[r²SCAN+SOC] rhombohedral Ga₇P₂Bi₄Sb [No. 160] (remark: doubtful: it includes the strain energy of another functional's geometry): heat of formation = -0.08 eV per atom
[PET-OMAD-S (machine-learned potential)] rhombohedral NbMo [No. 166]: cell volume per atom = 16.8 Å³/atom
[HSE] rhombohedral CuGaTi₂O₆ [No. 146], -1.2% biaxial strain in the (10-10) plane: computed smallest direct gap = 2.112 eV
[PET-OMat-S (machine-learned potential)] cubic sodium iodate [No. 221]: cell volume per atom = 14.3 Å³/atom; vs expt.: NaIO3 (Pna21): volume 14.94 Å³/atom (diffraction)
[HSE06+D3(BJ)] triclinic C₅H₆N₂O₅ [No. 2], -2.4% biaxial strain in the (001) plane: computed electronic band gap = 3.53 eV
[DFT-LDA] Cu3N [Pm-3m], -0.8% biaxial strain in the (110) plane: cell volume per atom = 12.9 Å³/atom; vs expt.: unstrained Cu3N (Pm-3m): volume 13.87 Å³/atom (diffraction)
[r²SCAN] tetragonal Sc₄TiCd₅ [No. 123]: mean density of states in a window of roughly ±0.2 eV centred on EF = 0.779 states/eV per atom, spin polarization ratio near the Fermi energy = 3.24 %, largest atomic spin magnetic moment = 1.145 μ_B
[r²SCAN+rVV10] rhombohedral SiPH₆F [No. 160]: computed electronic band gap = 5.19 eV
[HSE] trigonal Nb₂Ti₃S₂Se₈ [No. 156] (remark: doubtful: it includes the strain energy of another functional's geometry): heat of formation = -1.17 eV per atom
[HSE] cubic Cs₂CrBr₆ [No. 225], +3% uniaxial strain along [110]: magnetic moment = 0.22 μB/atom
[r²SCAN] cubic Mn₄FeRu₃Ni₄Ga₄ [No. 215], +0.75% uniaxial strain along [111]: magnetic moment = 1.03 μB/atom
[r²SCAN+SOC] Hf4AuGeC2 [P-6m2]: mean density of states in a window of roughly ±0.2 eV centred on EF = 0.418 states/eV per atom